First-principles data

Formula & Symmetry & Case & Theory & Remark & Result & observed \\
\hline
CdO & Fm$\bar{3}$m & - & PBE+D3(BJ) & - & calculated density 8.095 g/cm³; mean nearest-neighbor separation 2.362 Å; lattice parameter a 4.723 Å; average distance from the Cd site to its 3 nearest neighbors 2.362 Å & density 8.15 g/cm³ (293 K, crystalline), a = 4.68 Å (cubic) \\
Li$_{2}$Ag$_{3}$In$_{3}$ & Cm & -1.5% biaxial strain in the (001) plane & PBE+D3(BJ) & - & theoretical energy band gap 0.0 eV & - \\
Ti2NbHfSi4 & Pmmm & - & PET-OMat-S (machine-learned potential) & - & volume per atom 16 Å3/atom & - \\
ordered Mg$_{0.5}$Zn$_{0.5}$O & P3m1 & -1% uniaxial strain along [1-100] & PBE & - & volume per atom 12 Å3/atom & - \\
Li$_{2}$TaSbO$_{6}$ & R$\bar{3}$ & - & PBEsol & - & hole effective mass (harmonic mean over directions) 2.132 m_0; Voigt–Reuss–Hill shear modulus 104.5 GPa; isotropic Young's modulus in the Voigt–Reuss–Hill (VRH) scheme 256.2 GPa; elastic constant C$_{11}$ 279.7 GPa; elastic constant C$_{12}$ 60.27 GPa & - \\
Sc2TiAlO6 & P4/mmm & - & PBEsol & - & ΔH$_{f}$ -2.9 eV/atom & - \\
SiGe$_{2}$N$_{4}$ & P2$_{1}$/m & +1.5% shear strain between [001] and [010] & HSE06@PBE & - & theoretical smallest direct gap 4.183 eV & - \\
AlTaO$_{4}$ & Cmmm & +2% biaxial strain in the (100) plane & PBEsol & - & E$_{strained}$ − E$_{unstrained}$ 14.79 meV per atom; average of the two in-plane principal stresses (tension taken as positive) 10.89 GPa & - \\
CdMnTi$_{2}$O$_{6}$ & R3 & - & PBE & - & maximum site-projected spin moment 4.007 μ_B & - \\
CdI2-type SnSe$_{2}$ & - & - & PBE+D3(BJ) & - & calculated density 5.987 g/cm³; mean nearest-neighbor separation 2.731 Å; lattice parameter a 3.841 Å; c-axis lattice parameter 6.004 Å; average distance from the Se site to its 3 nearest neighbors 2.731 Å & density 6.01 g/cm³ (trigonal), a = 3.81, c = 6.133 Å (hexagonal layered, powder X-ray diffraction) \\
ScPb$_{2}$NbO$_{6}$ & Amm2 & -1.5% biaxial strain in the (001) plane & r2SCAN & - & lattice parameter a 7.942 Å; unit cell dimension b 5.754 Å; c-axis lattice parameter 6.018 Å; calculated density 7.829 g/cm³; mean nearest-neighbor separation 2.030 Å; minimum first-shell coordination distance d$_{min}$ of O 1.856 Å & - \\
double perovskite Ba$_{2}$CaOsO$_{6}$ & - & - & PBE & - & net spin moment 0.2 μ_B/atom & - \\
Pb$_{3}$Ti$_{2}$O$_{7}$ & I4/mmm & - & PBEsol & - & volume per atom 13 Å3/atom & - \\
rubidium cesium scandium fluoride (Rb2CsScF6) & I4/m & +2.4% biaxial strain in (110), no Poisson relaxation & r2SCAN & doubtful & hole effective mass (harmonic mean over directions) 4.441 m_0 & - \\
Heusler LiAg$_{2}$In & - & - & PBE & - & volume per atom 18 Å3/atom & volume 17.72 Å³/atom (diffraction) \\
tetragonal BaTiO$_{3}$ & - & - & PBEsol & - & wavenumber of the lowest-lying optical phonon at the Brillouin zone centre (negative if imaginary) -118.1 cm-1; mean high-frequency relative permittivity 6.201; isotropically averaged refractive index n(λ → ∞) 2.490; birefringence (n$_{e}$ − n$_{o}$) -0.158 & electronic permittivity 5.3 (tetragonal perovskite, single crystal, ellipsometry), refractive index 2.365 (at 546 nm), size of the birefringence 0.064 (single crystal, at 600 nm) \\
K$_{2}$Na$_{2}$OCl$_{2}$ & I4/mmm & - & PBE & - & volume per atom 28 Å3/atom & - \\
CoCdCr$_{4}$O$_{8}$ & F$\bar{4}$3m & on the lattice of CoZnCr4O8 & HSE06 & - & theoretical energy band gap 4.1 eV & - \\
Pb$_{2}$CuS$_{3}$ & P$\bar{6}$ & - & PET-OMat-S (machine-learned potential) & - & volume per atom 29 Å3/atom & - \\
BaFe2P2Br2 & C2/m & - & MACE-MPA-0 (machine-learned potential) & - & ΔH$_{f}$ -0.5 eV/atom & - \\
CsAgO & I4/mmm & at 2 GPa & HSE06@PBE & - & theoretical energy band gap 2.8 eV & - \\
Sb$_{2}$SeTe$_{2}$ & - & 2D form, +0.8% biaxial strain in its plane & PBEsol & doubtful & CBM depth below vacuum 4.3 eV & - \\
high quartz (SiO$_{2}$) & - & - & non-SCC DFTB (tight binding) & - & ΔE relative to P43212 1.74 meV per atom & - \\
orthorhombic TiNiSi & Pnma & +1% biaxial strain in the (001) plane & PET-OMAD-S (machine-learned potential) & - & E$_{strained}$ − E$_{unstrained}$ 2.466 meV per atom; average of the two in-plane principal stresses (tension taken as positive) 3.049 GPa & - \\